Calculated properties

## Bi₃SbTe₂ (space group C2/c, no. 15)
r2SCAN+rVV10 results
spectral bandwidth of optical hyperbolicity: 0.00 eV
metric chroma (C*): 0.0
perceptual lightness L*: 93.8
a* (CIE 1976 L*a*b*): 0.00
b* (yellowness/blueness): 0.0
smallest eigenvalue of the plasma frequency tensor: 5.77 eV

## rhombohedral Bi₂Se₃ (space group R3̄m, no. 166)
r2SCAN+D4 results
crystal density: 7.41 g cm⁻³
energy above the convex hull of competing phases: -73 meV/atom
measured: density = 7500 kg/m³

## Au₂BaS₂ (space group I4₁/amd, no. 141)
r2SCAN+rVV10 results
crystal density: 7.52 g cm⁻³
energy above the convex hull of competing phases: -37 meV/atom
cohesive energy (E_coh): 4.27 eV per atom

## SnCaTeO₆(112̄2) (space group P312, no. 149)
r2SCAN results
γ_surf: 1.1 J m⁻²

## KAg3TeSe (space group P-1)
HSE06 results
calculated direct band gap: 0.86 eV

## Ga8SbAs7 (space group F-43m)
Boltzmann equation in r2SCAN results
lattice thermal conductivity anisotropy ratio κ_max/κ_min at 300 K (BTE, r2SCAN): 1.00
κ_lat along the lowest-conductivity axis (T = 300 K, BTE, r²SCAN): 28.13 W m⁻¹ K⁻¹
mean relative phonon linewidth at 300 K (BTE, r2SCAN): 0.49 %
r2SCAN direction-averaged lattice thermal conductivity κ_L at 300 K: 28.1 W m⁻¹ K⁻¹

## Nb₂Ba₂O₇ (space group P1̄, no. 2), gap: G0W0, wavelength: 800, thickness: 500
G0W0 from r2SCAN results
calculated G₀W₀ quasiparticle gap to which the spectrum is aligned: 6.93 eV

## CsSbO₃ (space group R3̄, no. 148)
r2SCAN+rVV10 results
shear modulus μ: 28 GPa
E: 71 GPa

## La₃CSb (space group P6₃/mmc, no. 194)
r2SCAN results
maximum atomic magnetic moment μ_max: 0.09 μ_B
spontaneous magnetization: 0.09 T
absolute value of the spin polarization at E_F: 2 %

## Heusler ScPd2Al (space group Fm-3m)
phonons alone in r2SCAN, at 300 K results
r2SCAN electron mean free path at 300 K, including any spin-orbit correction: 5.5 nm
resistivity due to electron-phonon scattering at 300 K: 19.49 micro-ohm cm

## 2H-NbSe₂(0001) (space group P6₃/mmc, no. 194)
r2SCAN+rVV10 results
workfunction: 5.8 eV
measured: NbSe2 (P63/mmc): work function = 5.9 eV

## Ca2NiRh4B4 (space group Fmmm), (010) surface, no spin
r2SCAN results
workfunction: 2.6 eV